First-principles data

YAuO₂(SeO₄) (space group No. 2) | r2SCAN+rVV10 | calculated E_gap 1.8 eV
SrCa₂Ag₂ (space group No. 65) | r²SCAN | heat of formation -0.2 eV/atom
LaRh₂Pt₃ (space group No. 191) | r²SCAN | density 14.25 g/cm³ | energy above the convex hull of competing phases 39 meV atom⁻¹ | E_coh per atom 5.95 eV/atom | DOS at EF 0.93 per eV per atom
Rb₂NaP (space group No. 194) | r2SCAN+rVV10 | net magnetic moment μ 0.0 μB per atom
UNi₂P₂ (space group No. 139) | r²SCAN | bulk modulus B0 134 GPa
Rb2MgZnBr6 (space group P4/m) | HSE06, on PBEsol's cells | pressure coefficient of the HSE06 band gap 165.9 meV per GPa
NaSnN (space group No. 186) | r2SCANh | V/N 17 Å³/atom; vs experiment: volume 17.44 Å³/atom (220 K, diffraction)
MgVO₃ (space group No. 63) | r²SCAN | largest atomic magnetic moment 0.71 μB | saturation magnetisation μ_0M_s 0.00 T | min(E_non-FM) − EFM -1 meV per magnetic atom
AgP₃Se₆ (space group No. 146) | r2SCAN+rVV10 | calculated E_gap 1.3 eV
rhombohedral NiF₃ (space group No. 167) | r²SCAN | largest atomic magnetic moment 0.93 μB | saturation magnetisation μ_0M_s 0.27 T | magnitude of the spin polarisation of the Fermi-level density of states 100 % | min(E_non-FM) − EFM 40 meV per magnetic atom
Ti4RuB2As (space group I4/mcm), compare: mixture | BEEF-vdW | energy of formation ΔEf at the BEEF-vdW level -0.835 eV/atom | Bayesian error estimate for the energy of formation (BEEF-vdW) 0.087 eV/atom | spread of ΔE = E − E(competing-phase mixture) 29 meV atom⁻¹ | share of ensemble functionals that energetically favor it over the mixture of competing phases 4 %
CoMn2O6 (space group C2/m) | r2SCAN+U | largest atomic magnetic moment 2.59 μB | saturation magnetisation μ_0M_s 0.00 T
EuZnSn (space group No. 194) | r²SCAN | calculated E_gap 0.0 eV
AuAsO4 (space group C2/c) | PBE | net magnetic moment μ 0.0 μB per atom
PmHg₇ (space group No. 225) | r²SCAN (remark: 4f moments left out) | net magnetic moment μ 0.0 μB per atom
Eu₃SnI₈ (space group No. 6) | r2SCAN+rVV10 | V/N 37 Å³/atom